Simulation summary

formula & symmetry & system & experiment & method & remark & result \\
\hline
C40 WSi$_2$ & - & - & WSi2 (I4/mmm): formation enthalpy -22.4 kcal/mol (298 K) & PET-OMAD-S (machine-learned potential) & - & E$_{form}$ -0.39 eV atom⁻¹ \\
Ca2Mg3Zn & P63/mmc & - & - & DFT (PBEsol) & - & density of electronic states g(E) within roughly 0.4 eV on either side of the Fermi level 0.593 states/eV per atom \\
(100) tetragonal intermetallic Ag$_3$Cu surface & P4/nmm & 7.1 Å film & - & r2SCAN+D3(BJ)-ATM & - & density of electronic states g(E) within roughly 0.2 eV on either side of the Fermi level 0.281 states/eV per atom \\
monoclinic Ag$_2$GeS$_3$ & Cc & silver-site mercury (site 1 of 2), 1 in 12 & undoped Ag2GeS3 (Cmc21): band gap 1.98 eV (optical absorption edge) & AM05 & - & theoretical widest band gap in the vicinity of the Fermi level 0.249 eV; theoretical occupied-unoccupied gap 0.000 eV \\
tetragonal intermetallic La$_2$YPt$_2$ & P4/mbm & neutral yttrium-on-lanthanum antisite defect, 30-atom cell & - & DFT (PBEsol) & - & density of electronic states g(E) within roughly 0.4 eV on either side of the Fermi level 0.948 states/eV per atom \\
monoclinic tungsten molybdenum sulfide WMo$_4$S$_{10}$ & Cm & - & - & PET-OMat-S+D3(BJ) (machine-learned potential) & - & E$_{form}$ -1.00 eV atom⁻¹ \\
(100) tetragonal Sc$_5$PSe$_4$ surface & I4/m & 12.8 Å film & - & hybrid DFT (HSE06) & - & vacuum work function 2.82 eV \\
calcium thallium iodide CaTlI$_3$ & - & thallium-site mercury in a sheet, 1 in 6 & - & DFT (r2SCAN) & - & ΔE$_{sub}$ 1.69 eV \\
Ca3Au4Sn & R-3m & - & - & rev-vdW-DF2 & - & density of electronic states g(E) within roughly 0.4 eV on either side of the Fermi level 0.407 states/eV per atom \\
(100) orthorhombic Tl$_3$ClBr$_2$ surface & Immm & 11.5 Å film & - & hybrid DFT (HSE06) & - & E$_{vac}$ − E$_{CBM}$ 2.94 eV \\
monoclinic Na$_3$CrSiCO$_7$ & P2$_1$/m & - & - & AM05 & doubtful: it includes the strain energy of another functional's geometry & E$_{form}$ -1.98 eV atom⁻¹ \\
rhombohedral intermetallic PdAu$_2$Zn$_2$ & R$\bar{3}$m & - & - & HISS & - & density of electronic states g(E) within roughly 0.2 eV on either side of the Fermi level 0.177 states/eV per atom \\
monoclinic AlB$_2$P$_2$As & C2 & - & - & DFT (PBEsol) & - & volume 14.8 Å³/atom \\
monoclinic cesium bromide CsBr$_2$ & C2/m & - & - & hybrid DFT (HSE06) & - & Voigt–Reuss–Hill shear modulus 2.53 GPa; Hill-averaged Young's modulus 6.90 GPa; Voigt-Reuss-Hill Poisson ratio ν$_{VRH}$ 0.364; longitudinal acoustic velocity (polycrystalline average) 1.877 km/s; polycrystalline transverse sound velocity 0.868 km/s; Debye characteristic temperature from elastic data 79.95 K \\
(101) tetragonal intermetallic BaCaPb surface & P4/nmm & 13.3 Å film & - & WC & doubtful: it includes the strain energy of another functional's geometry & surface energy σ 0.78 J/m^2 \\
tetragonal Li$_2$ClBr & P$\bar{4}$m2 & neutral vacant bromine site, 32-atom cell, from the pure elements & - & DFT (PBEsol) & - & E$_f$ 4.24 eV \\
Mg2RuH6 & Fm-3m & neutral H vacancy, 72-atom cell & - & hybrid DFT (HSE06) & doubtful & theoretical widest band gap in the vicinity of the Fermi level 1.374 eV \\
tetragonal intermetallic SrPt$_2$ZnIn & I$\bar{4}$m2 & neutral indium-on-strontium antisite defect, 25-atom cell & - & r2SCAN+SOC & - & density of electronic states g(E) within roughly 0.4 eV on either side of the Fermi level 0.406 states/eV per atom \\
Hf2CN & P4/nmm & (110) surface, 9.1 Å film & - & r2SCAN+SOC & - & theoretical energy band gap 0.00 eV \\
Pd2Te3 & R-3 & (10-10) surface, 8.1 Å film & - & DFT (PBEsol) & - & density of electronic states g(E) within roughly 0.2 eV on either side of the Fermi level 0.481 states/eV per atom \\
ScZrIn & - & (100) film, about 8 Å thick, with Pb for the outermost In & - & DFT (PBEsol) & - & vacuum work function 3.29 eV \\
orthorhombic Li$_2$ZnGeO$_4$ & Pmn2$_1$ & - & - & hybrid DFT (HSE06) & - & E$_{form}$ -1.95 eV atom⁻¹ \\
(100) tetragonal intermetallic EuGa$_2$Al$_2$ surface & I4/mmm & 6.3 Å film & - & hybrid DFT (HSE06) & - & theoretical energy band gap 0.00 eV \\
monoclinic intermetallic Mg$_2$ScZn$_9$ & C2/m & neutral scandium-on-magnesium antisite defect, 36-atom cell & - & DFT (r2SCAN) & - & average outward displacement of the defect's nearest neighbors -0.020 Å; maximum host-atom displacement 0.094 Å \\
trigonal iridium germanide IrGe$_4$ & P3$_1$21 & germanium-site zinc (site 2 of 3), 1 in 24 & - & optB88-vdW & doubtful: it includes the strain energy of another functional's geometry & ΔE$_{sub}$ 0.42 eV \\
(100) orthorhombic perovskite ZnGeO$_3$ surface & - & 5.1 Å film & - & hybrid DFT (HSE06) & - & E$_{vac}$ − E$_{CBM}$ 4.17 eV \\
cubic intermetallic UPdCu$_4$ & F$\bar{4}$3m & neutral vacant uranium site, 24-atom cell & - & DFT (r2SCAN) & doubtful: the moment doesn't fit the electron count, so bands are partly filled on this k-mesh & theoretical occupied-unoccupied gap 0.000 eV \\
monoclinic Al$_3$BAs$_2$P$_2$ & Cm & - & - & DFT (PBEsol) & - & compression modulus 89 GPa \\
monoclinic Ge$_2$SeTe & P2$_1$/m & isolated sheet, 1 layer & - & rev-vdW-DF2 & - & mean nearest-neighbor separation 2.649 Å; thickness between the outermost atoms 8.799 Å; a-axis lattice constant 4.076 Å; b lattice parameter 4.298 Å \\
orthorhombic strontium copper oxide Sr$_2$Cu$_3$O$_5$ & Cmmm & strontium-site silver, 1 in 8 & - & SOGGA & - & density of electronic states g(E) within roughly 0.4 eV on either side of the Fermi level 0.321 states/eV per atom \\
(001) monoclinic RuPS surface & P2$_1$/c & 10.8 Å film & - & HISS & doubtful: it includes the strain energy of another functional's geometry & surface energy σ 0.88 J/m^2 \\
(001) cubic neptunium boride NpB$_{12}$ surface & Fm$\bar{3}$m & 3.7 Å film & - & PBEsol+SOC & - & surface energy σ 4.05 J/m^2 \\